YAlGeO5 (Pbam, no. 55), Zn-on-Al substitution, on 1 of 4 sublattice sites by HSE06 => theoretical largest spacing between adjacent energy levels near the Fermi level 3.670 eV, theoretical ε(lowest unoccupied) − ε(highest occupied) 1.068 eV, net μ_spin per cell 1 μB, maximum local spin moment 0.329 μB
post-perovskite magnesium metasilicate, C-on-O substitution (site 2 of 2), on 1 of 36 sublattice sites by WC => theoretical largest spacing between adjacent energy levels near the Fermi level 2.204 eV, theoretical ε(lowest unoccupied) − ε(highest occupied) 1.708 eV; vs experiment: undoped MgSiO3 (enstatite, Pbca): band gap 8.8 eV (300 K, normal-incidence specular reflectance)
FeSb4 (C2, no. 5), Pt-on-Fe substitution, on 1 of 6 sublattice sites by rMGGAC => theoretical largest spacing between adjacent energy levels near the Fermi level 0.663 eV, theoretical ε(lowest unoccupied) − ε(highest occupied) 0.000 eV
NaCuZr2F11 (P-1), neutral F vacancy (site 3 of 6), 30-atom cell by r2SCAN+rVV10 => theoretical largest spacing between adjacent energy levels near the Fermi level 2.139 eV, theoretical ε(lowest unoccupied) − ε(highest occupied) 0.000 eV
Al5As4Sb (Cm, no. 8), neutral vacant As site (site 4 of 4), 50-site supercell by HSE12 => theoretical largest spacing between adjacent energy levels near the Fermi level 0.883 eV, theoretical ε(lowest unoccupied) − ε(highest occupied) 0.883 eV, net μ_spin per cell 1 μB, maximum local spin moment 0.094 μB
Zr2TiGeO8 (C2/m, no. 12) by vdW-DF-cx => theoretical largest spacing between adjacent energy levels near the Fermi level 1.522 eV, theoretical ε(lowest unoccupied) − ε(highest occupied) 1.522 eV
MgCu2SiSTe3 (Cm), I substituting for Te (site 1 of 2), 1 in 12 by HISS => theoretical largest spacing between adjacent energy levels near the Fermi level 1.210 eV, theoretical ε(lowest unoccupied) − ε(highest occupied) 1.210 eV, net μ_spin per cell 1 μB, maximum local spin moment 0.264 μB
BaZrO3 (barium zirconate) (I4/mcm, no. 140) by DD-PBE0 => theoretical largest spacing between adjacent energy levels near the Fermi level 5.205 eV, theoretical ε(lowest unoccupied) − ε(highest occupied) 5.205 eV; vs experiment: BaZrO3 (perovskite, Pm-3m): band gap 5.0 eV (powder, optical spectroscopy)
TlNbOF4 (C2, no. 5) by r2SCAN => theoretical largest spacing between adjacent energy levels near the Fermi level 4.178 eV, theoretical ε(lowest unoccupied) − ε(highest occupied) 4.178 eV
Sr5Ca3Si4 (Pm, no. 6) by rev-vdW-DF2 => theoretical largest spacing between adjacent energy levels near the Fermi level 0.369 eV, theoretical ε(lowest unoccupied) − ε(highest occupied) 0.369 eV
AuAsO3 (C2/m, no. 12), Se-on-O substitution (2-fold site), on 1 of 24 sublattice sites by HSE06 => theoretical largest spacing between adjacent energy levels near the Fermi level 0.427 eV, theoretical ε(lowest unoccupied) − ε(highest occupied) 0.427 eV
In3Ga2Al2As7 (P1, no. 1), neutral As antisite on the Ga site (site 2 of 2), 28-site supercell by r2SCAN => theoretical largest spacing between adjacent energy levels near the Fermi level 0.284 eV, theoretical ε(lowest unoccupied) − ε(highest occupied) 0.284 eV
Ga3NAs2 (C222_1, no. 20), neutral vacant As site (site 2 of 2), 24-site supercell by HSE06 => theoretical largest spacing between adjacent energy levels near the Fermi level 0.255 eV, theoretical ε(lowest unoccupied) − ε(highest occupied) 0.000 eV
Ti3SnO8 (P2, no. 3), N-on-O substitution (site 2 of 4), on 1 of 32 sublattice sites by RS-DDH => theoretical largest spacing between adjacent energy levels near the Fermi level 2.640 eV, theoretical ε(lowest unoccupied) − ε(highest occupied) 2.640 eV, net μ_spin per cell 1 μB, maximum local spin moment 0.671 μB
Nb2GeO6 (Cc, no. 9), vanadium-on-Nb substitution (site 2 of 2), on 1 of 8 sublattice sites by HSE06 => theoretical largest spacing between adjacent energy levels near the Fermi level 2.332 eV, theoretical ε(lowest unoccupied) − ε(highest occupied) 2.332 eV
In5GaP6 (C2, no. 5), neutral vacant P site (site 1 of 3), 36-site supercell by PBEsol (remark: doubtful: it relaxed to a cell whose proportions differ from the given one's by over 8%) => theoretical largest spacing between adjacent energy levels near the Fermi level 0.406 eV, theoretical ε(lowest unoccupied) − ε(highest occupied) 0.000 eV
normal spinel magnesium aluminate, Sr-on-Mg substitution, on 1 of 8 sublattice sites by HSE06 => theoretical largest spacing between adjacent energy levels near the Fermi level 6.660 eV, theoretical ε(lowest unoccupied) − ε(highest occupied) 6.660 eV
ilmenite-type magnesium metagermanate (R-3, no. 148) by HISS => theoretical largest spacing between adjacent energy levels near the Fermi level 7.430 eV, theoretical ε(lowest unoccupied) − ε(highest occupied) 7.430 eV; vs experiment: MgGeO3 (Pbca): optical gap 5.68 eV (polycrystal, 295 K, diffuse reflectance)
cadmium tin phosphide chalcopyrite, Bi-on-P substitution, on 1 of 16 sublattice sites by r2SCAN => theoretical largest spacing between adjacent energy levels near the Fermi level 0.544 eV, theoretical ε(lowest unoccupied) − ε(highest occupied) 0.544 eV; vs experiment: undoped CdSnP2 (chalcopyrite, I-42d): band gap 1.17 eV (298 K, direct)
BeHgZn2Te4 (I-4), Cd substituting for Zn (site 2 of 2), 1 in 10 by PBEsol+D3(BJ) => theoretical largest spacing between adjacent energy levels near the Fermi level 0.975 eV, theoretical ε(lowest unoccupied) − ε(highest occupied) 0.975 eV
Sr4RuGaO8 (Cmmm), Na substituting for Sr (site 2 of 2), 12.5% Na by r2SCAN (remark: not the ground state) => theoretical largest spacing between adjacent energy levels near the Fermi level 1.172 eV, theoretical ε(lowest unoccupied) − ε(highest occupied) 0.000 eV
YScO3 (Pnma), Fe substituting for Sc, 25% Fe by SCAN+rVV10 => theoretical largest spacing between adjacent energy levels near the Fermi level 1.591 eV, theoretical ε(lowest unoccupied) − ε(highest occupied) 1.591 eV; vs experiment: YScO3 (phase not stated): band gap 5.8 eV (film, co-sputtered on Ge)
CaOCl, 2D slab by r2SCAN => theoretical largest spacing between adjacent energy levels near the Fermi level 3.514 eV, theoretical ε(lowest unoccupied) − ε(highest occupied) 3.514 eV
MgCu2GeSe4 (I-42m, no. 121), neutral Cu antisite on the Mg site, 32-site supercell by r2SCAN+D3(BJ) => theoretical largest spacing between adjacent energy levels near the Fermi level 0.425 eV, theoretical ε(lowest unoccupied) − ε(highest occupied) 0.000 eV
SnAt2, 2D slab by HSE06 => theoretical largest spacing between adjacent energy levels near the Fermi level 2.128 eV, theoretical ε(lowest unoccupied) − ε(highest occupied) 2.128 eV
La2TaNbO8 (C2, no. 5) by N12-SX => theoretical largest spacing between adjacent energy levels near the Fermi level 5.428 eV, theoretical ε(lowest unoccupied) − ε(highest occupied) 5.428 eV
AgZn2AlS4 (I-42m, no. 121), Au-on-Zn substitution, on 1 of 8 sublattice sites by HSE06 => theoretical largest spacing between adjacent energy levels near the Fermi level 2.075 eV, theoretical ε(lowest unoccupied) − ε(highest occupied) 0.556 eV, net μ_spin per cell 1 μB, maximum local spin moment 0.277 μB
In6As5Sb (C2, no. 5), Fe-on-In substitution (next to 4 As), on 1 of 24 sublattice sites by r2SCAN0 (remark: doubtful) => theoretical largest spacing between adjacent energy levels near the Fermi level 1.200 eV, theoretical ε(lowest unoccupied) − ε(highest occupied) 1.200 eV
MgCd4Zn3O8 (P3m1, no. 156), neutral vacant Zn site (site 2 of 3), 48-site supercell by r2SCAN+D3(BJ) => theoretical largest spacing between adjacent energy levels near the Fermi level 0.533 eV, theoretical ε(lowest unoccupied) − ε(highest occupied) 0.000 eV
α-tin monosulfide (Pnma, no. 62), Mo-on-Sn substitution, on 1 of 16 sublattice sites by TPSSh (remark: doubtful: the moment doesn't fit the electron count, so bands are partly filled on this k-mesh) => theoretical largest spacing between adjacent energy levels near the Fermi level 0.864 eV, theoretical ε(lowest unoccupied) − ε(highest occupied) 0.000 eV, net μ_spin per cell 2.5 μB, maximum local spin moment 2.302 μB; vs experiment: undoped SnS (orthorhombic, Pnma): band gap 1.09 eV (300 K)
Cd5ZnTe6 (Pm, no. 6) by BLYP => theoretical largest spacing between adjacent energy levels near the Fermi level 0.610 eV, theoretical ε(lowest unoccupied) − ε(highest occupied) 0.610 eV
Cu4Zn2Sn2TeS5Se2 (P1, no. 1), closely spaced dopants by HISS => theoretical largest spacing between adjacent energy levels near the Fermi level 1.454 eV, theoretical ε(lowest unoccupied) − ε(highest occupied) 1.454 eV